Crystal, Space group, Case, Method, Remark, Result, experiment
Pt3PdZn4, "Pmm2, #25", under biaxial strain of +1.5% in the (001) plane, DFT (PBEsol), -, calculated electronic band gap 0.0 eV, -
TaTiRu3Co3, "P4mm, #99", under biaxial strain of -2% in the (001) plane, r2SCAN meta-GGA, -, lattice strain perpendicular to the (001) planes 2.460 %, -
Lu2CoSi4O12, "C2/m, #12", -, r2SCAN meta-GGA, -, total magnetic moment per atom 0.2 μB/atom, -
CrMnPGe, "Cm, #8", [100] axis strained uniaxially by -3%, DFT (PBEsol), doubtful, total magnetic moment per atom 0.0 μB/atom, -
Rb2AuCuO2, "C2/m, #12", -, r2SCAN meta-GGA, -, K0 22 GPa, -
stannite Cu2ZnSnSe4, -, -, DFT (PBEsol), -, calculated electronic band gap 0.0 eV, "Cu2ZnSnSe4 (tetragonal, I-4): band gap 1.0 eV"
Ti4Fe2O, "C2/m, #12", under biaxial strain of +0.5% in the (001) plane, PET-OMAD-S (machine-learned potential), -, cell volume per atom 13 A^3/atom, unstrained Ti4Fe2O (Fd-3m): volume 12.82 Å³/atom (diffraction)
Si2CGe, Cm, "+2.4% uniaxial strain along [100], other dimensions held", PET-OMAD-S (machine-learned potential), -, strain-induced change in total energy 5.998 meV/atom; longitudinal stress in uniaxial tension (+) or compression (−) 5.270 GPa, -
As2AlB3N6, P3m1, at 1 GPa, PBEsol+D3(BJ), -, DOS within ~0.4 eV of EF 0.185 states/eV per atom, -
MoHfS4, "Cmmm, #65", -, DFT (PBE), -, DOS within ~0.2 eV of EF 0.788 states/eV per atom, -
GaB5N5P, "P3m1, #156", under biaxial strain of +2.4% in the (0001) plane, DFT (PBE), -, cell length a 2.846 Å; c 13.90 Å; ρ 3.826 g/cm^3; ⟨dNN⟩ 1.631 Å; smallest first-neighbour distance of phosphorus 1.834 Å; distance from phosphorus to the furthest atom in its first coordination sphere 1.969 Å, -
rutile SnO2, -, under biaxial strain of -0.75% in the (110) plane, HSE06 hybrid DFT, -, calculated smallest direct gap 2.591 eV, SnO2 (P42/mnm): band gap 3.6 eV (n-type)
Ru2TiAl3, "Pmmm, #47", -, DFT (PBE), -, enthalpy of formation -0.5 eV/atom, -
SnPb2S3, "I4/mmm, #139", [001] axis strained uniaxially by -0.75%, SCAN, -, strain-induced change in total energy 0.690 meV/atom; longitudinal stress in uniaxial tension (+) or compression (−) -1.101 GPa, -
Mg2TiSiO6, "R3, #146", -, SevenNet-l3i5+D3(BJ) (machine-learned potential), -, cell volume per atom 10 A^3/atom, -
Se, "Pm-3m, #221", -, LAK, -, DOS within ~0.2 eV of EF 0.448 states/eV per atom, -